DFT results

| crystal | space group | case | theory | remark | highest optical phonon frequency at Γ [cm-1] | measured |
|---|---|---|---|---|---|---|
| monoclinic LaNa2SbTe4 | P2/m | - | PET-OMat-S (machine-learned potential) | without LO-TO splitting | 155 | - |
| tetragonal W7V | P4/mmm | - | PET-OMAD-S (machine-learned potential) | without LO-TO splitting | 267 | - |
| orthorhombic GaCd2PN4 | Pmn2_1 | - | GGA-PBEsol | without LO-TO splitting | 918 | - |
| rhombohedral ordered Cs0.5Li0.5H | R3m | - | PBEsol+D4 | without LO-TO splitting | 850 | - |
| orthorhombic W5Ta | Cmmm | under 1.5 GPa pressure | GGA-PBEsol | without LO-TO splitting | 221 | - |
| hexagonal CdP2 (cadmium diphosphide) | P6_3/mmc | - | HSE06 | without LO-TO splitting | 547 | CdP2 (P43212): highest zone-centre phonon = 465.7 cm⁻¹ (single crystal, infrared reflectance) |
| cubic Ca2Ta2O7 (calcium pyrotantalate) | Fd-3m | under 7.5 GPa pressure | r²SCAN | without LO-TO splitting | 950 | - |
| hexagonal Ca3BAsO3 | P6_3/mmc | - | r²SCAN | without LO-TO splitting | 1284 | - |
| orthorhombic Rh5CoMoGe | Pmmm | - | PET-OMat-S (machine-learned potential) | without LO-TO splitting | 240 | - |
| tetragonal ZnAgAu2 | P4/mmm | - | MACE-MPA-0 (machine-learned potential) | without LO-TO splitting | 152 | - |
| blue gold (In2Au) | - | +1.6% axial strain along [111] at fixed cross-section | PET-OMAD-S (machine-learned potential) | without LO-TO splitting | 113 | - |
| tetragonal ordered AlP0.75As0.25 | P-4m2 | biaxially strained by +2% in the (001) plane | r²SCAN | without LO-TO splitting | 453 | - |